Calculated properties

M08-SO run on orthorhombic perovskite TiCdO₃ (No. 62) finished: computed VBM–CBM gap = 7.02 eV; vs expt.: band gap = 2.8 eV (powder, diffuse reflectance)
HSE06 run on Ti-Au-In compound Ti₃Au₂In (No. 123) (remark: doubtful) finished: maximum atom-resolved spin moment = 0.870 μB
MS0 run on Nb₄CN₃ (No. 65) finished: V/N = 10.8 Å³ per atom
BEEF-vdW run on Hf (No. 166) finished: V/N = 22.5 Å³ per atom; vs expt.: Hf (P63/mmc): volume = 22.35 Å³/atom (diffraction)
MACE-MPA-0 (machine-learned potential) run on BaYNaSe₃ (barium yttrium sodium selenide) (No. 63) finished: V/N = 28.8 Å³ per atom
PBEsol run on CaIrRhO₆ (calcium iridium rhodium oxide) (No. 162) finished: net magnetic moment μ = 0.22 μB/atom
r2SCAN0 run on CBr₂Te₄ (No. 33) finished: computed VBM–CBM gap = 2.13 eV
RPA@r2SCAN run on TaRuFeIn (F-43m) finished: E_form = -0.19 eV/atom
AK13 run on NOIF₄ (No. 108), 1 GPa (remark: doubtful) finished: average electron effective mass = 3.60 m0
r2SCAN run on Pt3AgAu (Cm), R3m order finished: V/N = 16.0 Å³ per atom
EAM (force field) run on TiAl3Cu12 (Fmm2), -0.5% uniaxial strain along [100] (remark: doubtful: it relaxed to a cell whose proportions differ from the given one's by over 8%) finished: V/N = 13.3 Å³ per atom
LDA run on Zr-Pt-Ni-Pd compound ZrPtNi₃Pd (No. 8), 42% unlike-species pairs, Cm ordering (remark: doubtful: it includes the strain energy of another functional's geometry) finished: E_form = -0.50 eV/atom
PBEsol run on Nb-Cr-Mn compound Nb₅CrMn₄ (No. 123), -3% (001) biaxial strain finished: lattice strain perpendicular to the (001) planes = 2.117 %
MACE-MPA-0 (machine-learned potential) run on Np-Fe compound NpFe₂ (No. 227) finished: V/N = 15.3 Å³ per atom; vs expt.: volume = 15.19 Å³/atom (diffraction)
PBEsol run on WTl₃O₃F₃ (No. 146) finished: computed smallest valence-to-conduction band gap at the same k-point = 3.504 eV
r2SCAN run on ordered In₂.₅Ga₀.₅Te₄ (No. 82) finished: E_form = -0.35 eV/atom